How well do first-principles methods describe C28H18N4O2 (P-1)?

Volume
- measured: 11.07 Å³/atom (diffraction)
- calculated, r²SCAN+rVV10: 10.21 Å³/atom